{"compound": "Ga₂CS", "space_group": "R3m", "system": "uniaxial strain ε = +2% along [0001]", "method": "HSE06@PBE", "computed Eg [eV]": 1.7}
{"compound": "PtTl₄", "space_group": "Im3̄m", "system": "under 1 GPa", "method": "LDA", "computed Eg [eV]": 0.0}
{"compound": "aluminate sodalite Cd₄Al₆O₁₂S", "method": "PBE", "computed Eg [eV]": 2.7}
{"compound": "Hf₂Si₃C₅", "space_group": "P3m1", "system": "(112̄0) in-plane biaxial strain of +2%", "method": "GLLB-SC", "computed Eg [eV]": 2.0}
{"compound": "ordered CdS₀.₅Se₀.₅", "space_group": "P3m1", "system": "(112̄0) in-plane biaxial strain of +1.5%", "method": "HSE06", "computed Eg [eV]": 1.3}
{"compound": "MgCdZn₄O₆", "space_group": "Cm", "method": "r²SCAN", "computed Eg [eV]": 1.2}
{"compound": "tetragonal yttrium oxychloride", "method": "PBEsol0", "computed Eg [eV]": 7.0}
{"compound": "ScInGa2O6", "space_group": "R3", "system": "+1.5% biaxial strain in the (0001) plane", "method": "GW (G0W0 from PBE)", "computed Eg [eV]": 4.1}
{"compound": "Cd₂ZnTe₃", "space_group": "I4̄m2", "system": "(001) in-plane biaxial strain of -2%", "method": "PBE+rVV10L", "computed Eg [eV]": 0.6}
{"compound": "MgPbZnS₃", "space_group": "Imm2", "system": "under 6 GPa", "method": "PBE0@PBE", "computed Eg [eV]": 1.7}
{"compound": "MgCdZn₂O₄", "space_group": "Amm2", "system": "under biaxial strain of +2.4% in the (001) plane, other dimensions fixed", "method": "HSE06@PBE", "computed Eg [eV]": 2.2}
{"compound": "WMoSe4", "space_group": "P-6m2", "system": "+1.5% biaxial strain in the (0001) plane", "method": "LDA", "computed Eg [eV]": 0.7, "experimental value": "Mo0.5W0.5Se2 (monolayer, P63/mmc): optical gap 1.57 eV (monolayer, 300 K, photoluminescence)"}
{"compound": "WMoS₃Se", "system": "two-dimensional (2D) nanosheet, uniaxial strain of -1.6% in the sheet plane, transverse to the shortest primitive vector", "method": "r²SCAN", "computed Eg [eV]": 1.8}
{"compound": "ordered Al₀.₅Ga₀.₅As", "space_group": "P4/mmm", "method": "PBE", "computed Eg [eV]": 0.0}
{"compound": "ordered Sc₀.₇₅Al₀.₂₅N", "space_group": "C2/m", "method": "PBEsol", "computed Eg [eV]": 0.2}
{"compound": "In₅AlN₆", "space_group": "R3", "system": "(0001) in-plane biaxial strain of -2.4%", "method": "WC", "computed Eg [eV]": 0.2}